Computed values

## LaYMg4 [F-43m]
DFT (r2SCAN) results
density: 3.31 g/cm³
energy above competing phases: 15 meV/atom
cohesive energy: 2.61 eV/atom
states at Fermi level: 0.99 per eV per atom

## Ir2B3 [P63/mmc, #194]
DFT (r2SCAN) results
energy of formation: -0.15 eV per atom

## layered perovskite Sr2MoO4 [I4/mmm, #139]
DFT (r2SCAN) results
density: 5.61 g/cm³
energy above competing phases: -7 meV/atom
cohesive energy: 5.69 eV/atom
states at Fermi level: 0.14 per eV per atom

## Heusler Pd2ZrAl [Fm-3m], (111) surface
DFT (r2SCAN) results
work function: 4.59 eV

## LiGe [I41/a, #88]
r2SCAN+rVV10 results
net moment: 0.00 μB per atom

## Bi3TaO7 [C2221, #20], (001)-oriented surface
DFT (r2SCAN) results
surface energy: 0.58 J/m²

## Y2Zn3 [Cmcm, #63]
r2SCAN+rVV10 results
density: 5.87 g/cm³
energy above competing phases: 28 meV/atom
cohesive energy: 3.14 eV/atom
states at Fermi level: 0.66 per eV per atom

## minium (red lead)
hybrid DFT (HSE06) results
calculated least direct gap: 2.15 eV

## Mn3FeSi4 [R3, #146], (10-11)-oriented surface
the study of adsorption in BEEF-vdW (on RPBE's structures) results
spread of the adsorption energy of O over BEEF-vdW's ensemble: 0.22 eV

## Mg2ZnO3 [P-3m1, #164]
r2SCAN, of the electrons alone, at long wavelengths results
refractive index: 1.859
birefringence: 0.018

## Ba2Rh2Pb [C2/c, #15]
DFT (r2SCAN) results
mean energy of a set of vacancies: 1.20 eV

## Mg2Rh3Al [Cmmm, #65], (110)-oriented surface
DFT (r2SCAN) results
surface energy: 1.99 J/m²

## PrZnAl [C2/m], (20-1) surface
DFT (r2SCAN) results
surface energy: 0.95 J/m²

## Zr4N3 [C2/m]
DFT (r2SCAN) results
bulk modulus: 210 GPa

## La12Ni6Ga [Im-3, #204]
DFT (r2SCAN) results
energy of formation: -0.27 eV per atom

## Ce2OsSi [R3m, #160]
DFT (r2SCAN) results
calculated band gap: 0.10 eV

## silica [I-42d, #122], interstitial N
DFT (r2SCAN) results
change of the cell's net moment with one N atom added: 1 μB

## Sc3Mg3Pt2 [P-62m, #189]
DFT (r2SCAN) results
shear modulus: 24 GPa
Young's modulus: 67 GPa

## AcCu3 [P63/mmc]
DFT (r2SCAN) results
energy of formation: -0.06 eV per atom

## RhGeTe4 [C2/m, #12]
r2SCAN+rVV10 results
exfoliation energy: 30.8 meV/Å²

## Sc3MgPt2 [Pmc21, #26], neutral vacant Pt site
DFT (r2SCAN) results
change of the net moment by a vacancy: 0.00 μB

## V6SiC4 [Cmcm, #63]
DFT (r2SCAN) results
surface energy of the lowest termination of the easiest face at the C-rich limit: 2.34 J/m²
work function of the lowest termination of the easiest face at the C-rich limit: 4.80 eV

## ThWSi2 [Pnma, #62], (010)-oriented surface
DFT (LDA) results
surface energy: 1.80 J/m²

## cesium tetrafluoroborate [Pnma, #62]
DFT (r2SCAN) results
density: 3.44 g/cm³
energy above competing phases: -238 meV/atom
cohesive energy: 4.99 eV/atom
experiment: density 3.305 g/cm³ (barite type)

## MgZnSe2 [Pmn21, #31]
hybrid DFT (HSE06) results
calculated band gap: 2.98 eV

## Cu2MgSiS4 [Pmn21, #31]
DFT (r2SCAN) results
density: 3.43 g/cm³
energy above competing phases: 2 meV/atom
cohesive energy: 4.09 eV/atom
experiment: density 3.392 g/cm³ (orthorhombic, from X-ray cell)

## Fe13Ge2 [C2/m]
DFT (r2SCAN) results
net moment: 2.22 μB per atom

## MgSc7Cr8Te8O48 [P-1, #2]
r2SCAN+U results
remark: the magnetic order is undecided
net moment: 0.15 μB per atom

## Hf3NbFe8 [P3m1, #156]
DFT (r2SCAN) results
net moment: 1.27 μB per atom

## In2BiAs [I-42d, #122]
HSE06+D3 results
remark: without spin-orbit coupling
calculated band gap: 0.00 eV

## B2 CaHg
r2SCAN+rVV10 results
energy of formation: -0.61 eV per atom
experiment: formation enthalpy -114 kJ/mol (298 K, Knudsen effusion mass spectrometry)

## Heusler Ni2HfAl
DFT-PBEsol results
energy of formation: -0.64 eV per atom
experiment: formation enthalpy -232.8 kJ/mol (high-temperature direct synthesis calorimetry)